DFT results

- Li$_3$Ba$_6$I$_{14}$ [P3]: r2SCAN+rVV10 mean atomic volume 39.4 Å³/atom
- SrGa$_2$P$_2$ [R$\bar{3}$m]: r2SCAN mean atomic volume 22.4 Å³/atom
- UZr$_3$N$_4$ [P2/c]: r2SCAN mean atomic volume 12.7 Å³/atom
- RhPb$_2$ [I4/mcm]: r2SCAN mean atomic volume 22.2 Å³/atom; vs lab value: volume 21.64 Å³/atom (diffraction)
- Y$_2$Pd$_2$B$_2$CN [P4mm]: r2SCAN mean atomic volume 13.3 Å³/atom
- In$_5$SnBi$_2$ [Pbam]: r2SCAN+rVV10 mean atomic volume 27.7 Å³/atom
- Cs$_3$YTh$_2$S$_6$ [C2/m]: r2SCAN+rVV10 mean atomic volume 29.5 Å³/atom
- Cr$_4$InGaN$_2$ [P$\bar{6}$m2]: r2SCAN mean atomic volume 12.5 Å³/atom
- Cs$_2$U$_3$HfO$_{12}$ [R$\bar{3}$m]: r2SCAN mean atomic volume 18.7 Å³/atom
- V$_2$O(BO$_3$) [P2$_1$/c]: r2SCAN+U mean atomic volume 9.8 Å³/atom
- TiAgIn$_2$ [P4/mmm]: r2SCAN mean atomic volume 19.5 Å³/atom
- BaSnO3 [Pnma]: r2SCAN mean atomic volume 18.3 Å³/atom; vs lab value: BaSnO3 (Pm-3m): volume 13.87 Å³/atom (diffraction)
- C$_{10}$H$_{10}$BrClN$_2$OS [P$\bar{1}$]: r2SCAN+rVV10 mean atomic volume 11.2 Å³/atom
- Sc$_6$As$_2$P$_3$Se [C2/m]: r2SCAN mean atomic volume 19.6 Å³/atom
- MgIrSi [Pnma]: r2SCAN mean atomic volume 15.4 Å³/atom
- KCuAsCl$_6$ [C2]: r2SCAN+rVV10 mean atomic volume 26.6 Å³/atom